When ordered Cd0.25Zn0.75O (space group P1, #1) (P1 atomic arrangement with 42% mixed pairs) is calculated with WC, the total energy with respect to the Cm-ordered phase is -0.005 meV atom⁻¹.
When dolomite-type SrB2SnO6 (space group R-3, #148) ((0001) in-plane biaxial strain of +3%) is calculated with GGA-PBE, the lowest Γ-point phonon frequency excluding acoustic modes (imaginary reported as negative) is 111.5 cm⁻¹, the direction-averaged optical dielectric constant is 3.271, the direction-averaged n(0) is 1.809 and the signed birefringence (n_ε − n_ω) is -0.194.
We ran SCAN on YInN2 (space group R-3m, #166) and found that its directionally averaged hole effective mass (harmonic mean) is 0.630 m_e.
When In2PSb (space group P-4m2) is calculated with GGA-PBE, the E_f is -0.14 eV atom⁻¹.
We ran MACE-MPA-0 (machine-learned potential) on BaCaTi2O6 (space group Pmm2, #25) (ε_[010] = +1.5%, uniaxial) and found that its ΔE vs. the undeformed cell is 0.808 meV atom⁻¹ and its applied uniaxial stress (σ > 0 for tension) is 1.537 GPa.
When In3Al4P4As3 (space group R3m, #160) is calculated with r2SCAN+D3(BJ), the calculated smallest direct gap is 1.553 eV.
When Pb2ZrTiO6 (space group Pmm2) (+1% biaxial strain in the (001) plane) is calculated with GGA-PBE, the ΔE vs. the undeformed cell is 1.117 meV atom⁻¹ and the average of the two in-plane principal stresses (tension taken as positive) is 1.348 GPa.
When MnBr2 (space group C2/m, #12) is calculated with WC, the calculated band gap E_g is 1.58 eV. When MnBr2 (P-3m1) is measured, the band gap is 5.1 eV (film, 2 layers, 1.7 K, scanning tunnelling spectroscopy).
We ran rev-vdW-DF2 on WReSe4 (space group P-6m2) and found that its unit-cell parameter a is 3.296 Å, its lattice parameter c is 12.97 Å, its theoretical density is 9.334 g cm⁻³ and its average distance from each atom to its closest neighbor is 2.540 Å.
When Dy2IrNi (space group Fm-3m, #225) is calculated with GGA-PBEsol, the volume is 18.6 A^3/atom.
When HfSnO4 (space group P21/c) is calculated with GGA-PBEsol, the lowest Γ-point phonon frequency excluding acoustic modes (imaginary reported as negative) is 86.85 cm⁻¹, the direction-averaged optical dielectric constant is 4.587 and the direction-averaged n(0) is 2.142.
We ran GGA-PBE on ZnPbPAs (space group R3m) and found that its E_f is 0.02 eV atom⁻¹.
We ran GGA-PBE on L12 Fe3Ga (space group Pm-3m, #221) and found that its total magnetic moment per atom is 1.73 μ_B/atom.
We ran r²SCAN on Zr5CN4 (space group R-3m) (at 6 GPa) and found that its DOS within ~0.2 eV of E_F is 0.306 states/eV per atom.
We ran PET-OMat-S (machine-learned potential) on MnFe2Co3Ni6 (space group Pmm2, #25) (remark: without LO-TO splitting) and found that its highest phonon wavenumber at q = 0 (without LO–TO splitting) is 279 cm⁻¹.
We ran GGA-PBEsol on TiSi2O6 (space group C2) (-0.5% biaxial strain in the (100) plane) (remark: doubtful) and found that its m_e* is 6.05 m_e.
We ran HSE on 1T-HfSe2 (space group P-3m1, #164) and found that its calculated band gap E_g is 1.05 eV. Experiment gives it a band gap of 1.13 eV.
We ran r2SCAN+D3(BJ) on Al3PAsSb (space group Cm, #8) and found that its calculated smallest direct gap is 1.172 eV.
We ran GGA-PBE on Sr2ZrRuO6 (space group C2/m, #12) (ε_[001] = -1.6%, uniaxial) and found that its unit-cell parameter a is 9.869 Å, its lattice parameter b is 5.763 Å, its lattice parameter c is 5.667 Å, its theoretical density is 5.823 g cm⁻³, its average distance from each atom to its closest neighbor is 2.116 Å and its minimum distance from O to its nearest neighbors is 1.992 Å.
We ran PET-OMAD-S (machine-learned potential) on Hg2MgS2Se (space group I-4m2, #119) and found that its compression modulus is 54 GPa.
When CsPbBr3 (space group Amm2, #38) (ε_[010] = +1.2%, uniaxial) is calculated with HSE06@PBE, the calculated smallest direct gap is 2.336 eV.
We ran HSE06@PBE on Hg4GeS6 (space group Cc) (-1.5% biaxial strain in the (001) plane) and found that its calculated smallest direct gap is 1.130 eV.
When rutile WO2 (space group P42/mnm) is calculated with GGA-PBEsol (remark: without LO-TO splitting), the highest phonon wavenumber at q = 0 (without LO–TO splitting) is 742 cm⁻¹.
We ran GGA-PBEsol on SbNbS4 (space group P3m1, #156) (remark: doubtful: it includes the strain energy of another functional's geometry) and found that its E_f is -0.54 eV atom⁻¹.
We ran GGA-PBE on TaNbSe8 (space group P422) (+2.4% biaxial strain in the (001) plane) and found that its DOS within ~0.2 eV of E_F is 0.280 states/eV per atom, its ΔE vs. the undeformed cell is 9.376 meV atom⁻¹ and its average of the two in-plane principal stresses (tension taken as positive) is 2.594 GPa.
When Ag (space group Fm-3m) is calculated with EAM (force field), the isotropic shear modulus μ (Hill approximation) is 36.66 GPa, the aggregate Young's modulus Y (VRH) is 98.41 GPa, the elastic constant C11 is 129.2 GPa, the elastic constant C12 is 91.32 GPa, the elastic constant C44 is 56.92 GPa and the ν_VRH is 0.342. As measured, it has a shear modulus of 30.3 GPa (fcc), a Young's modulus of 79 GPa (fcc), a C11 of 122 GPa (cubic, single crystal, 298 K, adiabatic), a C12 of 93.4 GPa (single crystal, 293 K), a C44 of 46 GPa (single crystal, 300 K) and a Poisson's ratio of 0.37 (fcc, annealed).
When Hf2VPtSi4 (space group Pm, #6) is calculated with PET-MAD-S 1.6 (machine-learned potential), the volume is 15.7 A^3/atom.
We ran GGA-PBE on Cs2Sn2Br3I3 (space group Pmmm, #47) ((001) in-plane biaxial strain of -0.75%) and found that its unit-cell parameter a is 5.843 Å, its lattice parameter b is 6.101 Å, its lattice parameter c is 12.68 Å, its theoretical density is 4.130 g cm⁻³, its average distance from each atom to its closest neighbor is 3.251 Å and its minimum distance from Cs to its nearest neighbors is 4.210 Å.
We ran GGA-PBEsol on MoPtNi (space group Imm2, #44) and found that its theoretical density is 14.37 g cm⁻³, its average distance from each atom to its closest neighbor is 2.621 Å, its unit-cell parameter a is 2.697 Å, its lattice parameter b is 3.756 Å, its lattice parameter c is 7.983 Å and its avg. NN distance at the Mo site (12 neighbors) is 2.670 Å.
When θ-Ni2Si (space group P63/mmc, #194) (at a pressure of 6 GPa) is calculated with r²SCAN, the DOS within ~0.2 eV of E_F is 0.530 states/eV per atom.
When CuFePt2F12 (space group P-1, #2) (ε_[100] = -1.5%, uniaxial) is calculated with GGA-PBEsol, the unit-cell parameter a is 4.991 Å, the lattice parameter b is 5.448 Å, the lattice parameter c is 8.760 Å, the theoretical density is 6.053 g cm⁻³, the average distance from each atom to its closest neighbor is 1.955 Å and the minimum distance from Cu to its nearest neighbors is 2.015 Å.
When ordered Si0.25Ge0.75 (space group P3m1, #156) is calculated with LAK (remark: doubtful: it includes the strain energy of another functional's geometry), the E_f is 0.06 eV atom⁻¹.